{"formula": "C10H12O4", "sg": "P-1", "xc": "hybrid DFT (HSE06)", "computed lowest direct bandgap [eV]": 2.50, "computed band gap in the presence of spin-orbit coupling [eV]": 2.50}
{"formula": "Ge1 Mg1 O3", "sg": "Pmma", "xc": "hybrid DFT (HSE06)", "computed lowest direct bandgap [eV]": 4.53, "computed band gap in the presence of spin-orbit coupling [eV]": 3.96, "experiment": "Ge1 Mg1 O3 (Pbca): optical gap 5.68 eV (polycrystal, 295 K, diffuse reflectance)"}
{"formula": "Rb2UF6", "sg": "Cmcm", "xc": "hybrid DFT (HSE06)", "computed lowest direct bandgap [eV]": 3.43}
{"formula": "C24H20CdN10O6", "sg": "P-1", "xc": "r²SCAN+rVV10", "computed lowest direct bandgap [eV]": 2.19}
{"formula": "N8 Na3 Ta3 W1", "sg": "R-3m", "xc": "DFT (r2SCAN)", "computed lowest direct bandgap [eV]": 1.30, "computed band gap in the presence of spin-orbit coupling [eV]": 1.23}
{"formula": "Ba3 Dy1 O9 Pu2", "sg": "P-3m1", "xc": "hybrid DFT (HSE06)", "remark": "4f levels left out", "computed lowest direct bandgap [eV]": 2.43}
{"formula": "C14H15ClN2OPd", "sg": "P-1", "xc": "hybrid DFT (HSE06)", "computed lowest direct bandgap [eV]": 3.58, "computed band gap in the presence of spin-orbit coupling [eV]": 3.56}
{"formula": "NaCaPaS4", "sg": "Imma", "xc": "hybrid DFT (HSE06)", "computed lowest direct bandgap [eV]": 2.89, "computed band gap in the presence of spin-orbit coupling [eV]": 2.69, "computed direct gap E_g,dir with spin-orbit coupling included [eV]": 2.69}
{"formula": "Ba4AgAuO6", "sg": "Cmcm", "xc": "hybrid DFT (HSE06)", "computed lowest direct bandgap [eV]": 3.16, "computed band gap in the presence of spin-orbit coupling [eV]": 3.09, "computed direct gap E_g,dir with spin-orbit coupling included [eV]": 3.17}
{"formula": "Rb2MnFeCl6", "sg": "Immm", "xc": "r²SCAN+U+rVV10", "computed lowest direct bandgap [eV]": 2.89}
{"formula": "Cr1 F4 Sr1", "sg": "C2/c", "xc": "hybrid DFT (HSE06)", "computed lowest direct bandgap [eV]": 4.78}
{"formula": "BaCmCl5", "sg": "C2/c", "xc": "r²SCAN+rVV10", "computed lowest direct bandgap [eV]": 3.87}
{"formula": "YScOSe2", "sg": "P4/nmm", "xc": "hybrid DFT (HSE06)", "computed lowest direct bandgap [eV]": 0.61, "computed band gap in the presence of spin-orbit coupling [eV]": 0.48, "computed direct gap E_g,dir with spin-orbit coupling included [eV]": 0.48}
{"formula": "At1 O8 S2 Tl1", "sg": "C2/m", "xc": "DFT (r2SCAN)", "computed lowest direct bandgap [eV]": 3.06, "computed band gap in the presence of spin-orbit coupling [eV]": 2.96, "computed direct gap E_g,dir with spin-orbit coupling included [eV]": 3.08}
{"formula": "Cl2 Co1 H6 N2", "sg": "C2/m", "xc": "hybrid DFT (HSE06)", "computed lowest direct bandgap [eV]": 4.49}
{"formula": "As1 O3 Sc1", "sg": "R3m", "xc": "hybrid DFT (HSE06)", "computed lowest direct bandgap [eV]": 5.79, "computed band gap in the presence of spin-orbit coupling [eV]": 5.66}